Simulation summary

We ran r²SCAN on SrCdBi2 in I4/mmm, tetragonal and found that its density is 8.07 g/cm³, its energy above competing phases is -4 meV/atom, its cohesive energy is 2.44 eV/atom and its states at Fermi level is 0.21 per eV per atom. In experiments on it, the density is 8.35 g/cm³ (SrZnBi2 type, single crystal, X-ray density, X-ray diffraction). We ran GGA-PBEsol on LiZnGa in P-6m2, hexagonal and found that its calculated band gap is 0.00 eV. We ran vdW-DF-cx on Pb2TaS2 in R-3m, rhombohedral and found that its density is 9.53 g/cm³ and its states at Fermi level is 0.605 per eV per atom. When Rb5Na7Lu4F24 in P2_1, monoclinic is calculated with r²SCAN, the density is 4.59 g/cm³, the energy above competing phases is 29 meV/atom and the cohesive energy is 4.78 eV/atom. We ran r2SCAN+rVV10 on BaSrMg2S4 in Cm, monoclinic and found that its hydrostatic piezoelectric coefficient is 3.4 pC/N, its largest piezoelectric shear coefficient is 36.0 pC/N and its largest coupling of a shear thickness vibration is 6.9 %. We ran rev-vdW-DF2 on HfBe2H in P-6m2 and found that its calculated band gap is 0.00 eV. When AgMnIO6 in P312 is calculated with r2SCAN+U, the volume is 12.6 Å³ per atom. We ran r2SCAN+rVV10 on Ga3P3Se2S10 in P1 and found that its density is 3.17 g/cm³, its energy above competing phases is 3 meV/atom and its cohesive energy is 3.59 eV/atom. When Li6PdPt2 in P6/mmm, hexagonal is calculated with r2SCAN+rVV10, the highest plasma frequency of any direction is 8.52 eV and the difference between the highest and the lowest plasma frequency is 4.54 eV. When CaGa2As2 in P63/mmc is calculated with r2SCAN+rVV10, the hole mass in the heaviest direction is 0.367 mₑ, the holes' distance to the next band at their edge is 1.29 eV, the mean mass of the heavier carrier is 0.25 mₑ and the contrast between the electrons' and the holes' directions is 5.2. We ran r2SCAN, harmonic on KAu3S2 in P-3m1 (element: K) and found that its lowest optical phonon at Γ (negative if imaginary) by r2SCAN is 43 cm⁻¹, its highest phonon at Γ without the LO shift by r2SCAN is 338 cm⁻¹, its lowest phonon among the waves that double the cell (negative if imaginary) by r2SCAN is 13 cm⁻¹, its most imaginary phonon (negative, or 0 if there is none) by r2SCAN is 0 cm⁻¹, its top of the phonon spectrum by r2SCAN is 340 cm⁻¹ and its mean phonon frequency by r2SCAN is 133 cm⁻¹. When PbCr2Se4 in P2/m, monoclinic is calculated with r²SCAN, the largest atomic moment is 2.99 μB, the magnetisation is 0.41 T, the size of the spin polarisation at Fermi level is 80 % and the lead of parallel spins over the best other order is 6 meV per magnetic atom. We ran r²SCAN on zinc aluminum sulfide (ZnAl2S4) in I-4, tetragonal and found that its volume is 20.9 Å³ per atom. As measured, ZnAl2S4 (Fd-3m) has a volume of 17.88 Å³/atom (diffraction). We ran r2SCAN+rVV10 on LiAl2Se3I in Cm, monoclinic (remark: without LO-TO splitting) and found that its highest zone-center phonon frequency is 403 cm⁻¹. When KOCN in Pnma is calculated with GGA-PBEsol, the strongest Raman line above 50 cm⁻¹ is 128 cm⁻¹, the scattering efficiency of the strongest Raman line above 50 cm⁻¹ is 111.4 10⁻⁹ per cm and steradian, the scattering efficiency of all the Raman lines above 50 cm⁻¹, longitudinal ones aside is 342.3 10⁻⁹ per cm and steradian, the share of the strongest Raman line in the area of all above 50 cm⁻¹, longitudinal ones aside is 33 % and the highest vibration at Γ, without the longitudinal shift is 2269 cm⁻¹. We ran PBEsol, Reuss's bound at 300 K on PaTaMo2 in Fm-3m, cubic and found that its Reuss bulk modulus at 300 K by PBEsol is 191 GPa.